Computed values

Within r2SCAN+D3(BJ), zinc-blende MgSe (F4̄3m) (+2.4% (111) biaxial strain) is found to have a static permittivity of 6.8.

Within DFT (r2SCAN), Al₅P₂Sb₂As (P1) is found to have a static permittivity of 10.8.

BaSr₃SSe₃ (Pmmm) was studied in DFT (r2SCAN), where its static permittivity equals 11.5.

Within DFT (r2SCAN), Ba₂HFCl₂ (P4̄m2) (with the lattice vectors of Sr₂HFCl₂) is found to have a static permittivity of 6.4.

Within r2SCAN+D3(BJ)-ATM, KLuO₂ (P6₃/mmc) (with the lattice vectors of KYO₂) is found to have a static permittivity of 15.0.

Within DFT (r2SCAN), CsNbBr₆ (R3̄m) (with the lattice vectors of CsNbCl₆) is found to have a static permittivity of 12.6.

As measured, LaInO3 (Pnma) has a static permittivity of 23.7 (orthorhombic perovskite, single crystal). Within DFT (r2SCAN), orthorhombic LaInO3 (Pnma) is found to have a static permittivity of 24.6.

Within DFT (r2SCAN), Be₂Cd₃STe₄ (Imm2) (under 8 GPa pressure) is found to have a static permittivity of 9.7.